Computed values

A (11-20) slab of BaMgBiH [P3m1] (film thickness 12.0 Å) was studied in SCAN, where its ionization potential equals 4.26 eV.
A (001) slab of Fr4RbBr5 [Immm] (film thickness 12.8 Å) was studied in optPBE-vdW, where its ionization potential equals 5.47 eV.
Within r2SCAN+D3(BJ), a (010) slab of Mg2CdZnSe4 [Cm] (film thickness 6.3 Å) is found to have an ionization potential of 6.21 eV.
A (100) slab of Ga2BAs2Sb [Imm2] (film thickness 3.9 Å) was studied in DFT (PBEsol), where its ionization potential equals 5.17 eV.
Within HISS, a neutral Cl vacancy defect (Vac_Cl) (2-fold site) in a sheet of LiZnCl3 (simulation box of 40 atoms) (remark: doubtful) is found to have an ionization potential of 6.72 eV.
A sheet of InAlS3 [C2/m] (2 layers) was studied in optPBE-vdW, where its ionization potential equals 6.95 eV.
Within DFT (r2SCAN), the (0001) surface of hexagonal LaBr3 [P63/m] (11.1 Å film) is found to have an ionization potential of 6.81 eV.
Within hybrid DFT (HSE06), the (100) surface of In5PAs3Sb [Imm2] (8.7 Å film) is found to have an ionization potential of 5.07 eV.
Within DFT (PBEsol), a (110) slab of MgCN2 [I-42d] (film thickness 6.3 Å) is found to have an ionization potential of 6.50 eV.
A (110) slab of Ga2AlN3 [C2221] (film thickness 12.7 Å) was studied in DFT (r2SCAN), where its ionization potential equals 5.90 eV.
A (11-20) slab of CsTlTe [P3m1] (film thickness 14.9 Å) was studied in hybrid DFT (HSE06), where its ionization potential equals 3.23 eV.
Within DFT (r2SCAN), a neutral Ga vacancy defect (Vac_Ga) in a sheet of GaSF (simulation box of 48 atoms) (remark: doubtful) is found to have an ionization potential of 7.15 eV.
As measured, GeSe (orthorhombic layered, Pnma) has an ionisation energy of 5.48 eV (XPS). Within hybrid DFT (HSE06), a two-dimensional structure of GeSe [R-3m] (2 layers thick) is found to have an ionization potential of 4.73 eV.
A (001) slab of Tl2ReCl2Br4 [C2/m] (film thickness 17.7 Å) was studied in HLE16 (remark: not the ground state), where its ionization potential equals 7.85 eV.
Within r2SCAN+D3(BJ), a (010) slab of SrYAgSTe2 [Cmcm] (film thickness 21.4 Å) is found to have an ionization potential of 3.65 eV.
Within LAK, the (100) surface of Cs2Te3 [Immm] (4.4 Å film) is found to have an ionization potential of 3.59 eV.
A two-dimensional structure of HfS2 [R-3m] (2 layers thick) was studied in HSEsol, where its ionization potential equals 6.98 eV.
The (110) surface of Mg2Sc2MnS6 [C2/m] (15.7 Å film) was studied in DFT (r2SCAN), where its ionization potential equals 5.31 eV.
Within rSCAN, S substituting for Se (site 1 of 3) in a sheet of W2Se3Te (8.33% S) (remark: doubtful) is found to have an ionization potential of 5.37 eV.
When SnS2 (P-3m1) is measured, the ionisation energy is 6.44 eV (single crystal, 300 K, slight surface contamination, possible band bending, XPS). Within HSE06@PBE, a sheet of 2H-SnS2 [P-3m1] (3 layers) is found to have an ionization potential of 7.31 eV.
Experiment gives the (110) surface of InP (F-43m) an ionisation energy of 5.69 eV ((110) face, photoelectric threshold). The (110) surface of zinc-blende InP [F-43m] (18.7 Å film) was studied in WC, where its ionization potential equals 5.11 eV.
A sheet of CdBr2 [R-3m] (4 layers) was studied in optB86b-vdW, where its ionization potential equals 7.35 eV.
Within r2SCAN+rVV10, a (100) slab of CsCdAs [P4/nmm] (film thickness 9.2 Å) is found to have an ionization potential of 2.94 eV.
A (100) slab of baddeleyite-type TaNO (film thickness 14.7 Å) was studied in TASK, where its ionization potential equals 6.88 eV.
A (110) slab of Sb2OS2 [Cmc21] (film thickness 7.4 Å) was studied in hybrid DFT (HSE06), where its ionization potential equals 6.35 eV.
A two-dimensional structure of IrSnS4 [P2/m] (2 layers thick) was studied in rVV10, where its ionization potential equals 5.82 eV.
Within DFT-LDA, a thin (100)-oriented layer of RbIn4I5 (approx. thickness: 11 Å, orientation: {310} (parent cubic basis), substitution: Li for outermost In) is found to have an ionization potential of 4.72 eV.
Within SG4, a two-dimensional structure of Bi2Sb4SeTe8 [C2/m] (1L) is found to have an ionization potential of 4.89 eV.
A (100) slab of Zn2VO4 [C2/m] (film thickness 15.2 Å) was studied in hybrid DFT (HSE06), where its ionization potential equals 6.63 eV.
A (110) slab of Fr2PdH6 [Fm-3m] (film thickness 9.6 Å) was studied in hybrid DFT (HSE06), where its ionization potential equals 5.54 eV.
A (100) slab of In5P3As2 [C2] (film thickness 14.1 Å) was studied in DFT (PBEsol), where its ionization potential equals 4.47 eV.
A (11-20) slab of NaPdO6I [P312] (film thickness 10.3 Å) was studied in DFT (PBEsol), where its ionization potential equals 6.51 eV.